Calculated properties

[DFT (r2SCAN)] Cu3AsS4 [P-43m], uniaxial [001] strain of +1%: mean atomic volume = 18.2 Å3/atom [experiment: unstrained Cu3AsS4 (Pmn21): volume = 18.46 Å³/atom (diffraction)]
[HSEsol+SOC] Mo5Ti [Cmmm]: DOS within ~0.2 eV of EF = 0.364 states/eV per atom
[DFT (r2SCAN)] ordered In4Al0.5Ga0.5P3Bi2 [C2]: mass per unit volume = 5.803 g cm⁻³, avg. NN distance rNN = 2.629 angstrom, unit-cell edge length a = 6.132 angstrom, b = 31.01 angstrom, c-axis lattice parameter = 6.132 angstrom, β (conventional cell) = 90.54 °
[HSE06+D3] C14H24Sn2 [C2/m] (remark: doubtful): me* = 2.36 m0
[hybrid DFT (HSE06)] PdPt2Fe8Mn [Amm2], +2.25% shear deformation between [001] and [010] (remark: not the ground state): degree of spin polarisation around EF = -49.77 %, maximum local spin moment = 4.089 Bohr magnetons
[BLYP+SOC] FeWTa2 [P4/mmm], moments aligned ferromagnetically: DOS within ~0.4 eV of EF = 0.711 states/eV per atom, maximum local spin moment = 0.833 Bohr magnetons, maximum absolute local orbital moment = 0.050 Bohr magnetons
[DFT (LDA)] ZnPb3SeTe3 [P3m1]: enthalpy of formation = -0.19 eV per atom
[DFT (r2SCAN)] Cu5V [Cmmm]: mean atomic volume = 12.2 Å3/atom
[DFT (LDA)] SrCaCu2As2 [P-3m1] (remark: doubtful: it includes the strain energy of another functional's geometry): enthalpy of formation = -0.84 eV per atom
[TM] C2H4O2SSe [Pc], at 1.5 GPa: calculated direct band gap = 3.317 eV
[HSEsol] CdPb2ZnO4 [Imm2], at 5 GPa: calculated direct band gap = 2.193 eV
[hybrid DFT (HSE06)] SnAg6 [R-3m] (remark: doubtful: it includes the strain energy of another functional's geometry): enthalpy of formation = 0.01 eV per atom
[DFT (r2SCAN)] tantalum phosphide (TaP) [I41md], uniaxial [110] strain of -0.8%: average strain perpendicular to the loading direction = 0.197 %
[BEEF-vdW] CuNi2RuFe2 [C2], uud state: DOS within ~0.4 eV of EF = 1.134 states/eV per atom, degree of spin polarisation around EF = -1.91 %, maximum local spin moment = 2.397 Bohr magnetons, energy difference E − E(ferromagnetic start) = 54.77 meV per Fe atom
[OFR2] SrCaPt4Sb4 [P4mm], +3% biaxial strain in the (001) plane: mean atomic volume = 23.2 Å3/atom
[hybrid DFT (HSE06)] Al3S4 [Cmmm] (remark: doubtful: it includes the strain energy of another functional's geometry): enthalpy of formation = -0.98 eV per atom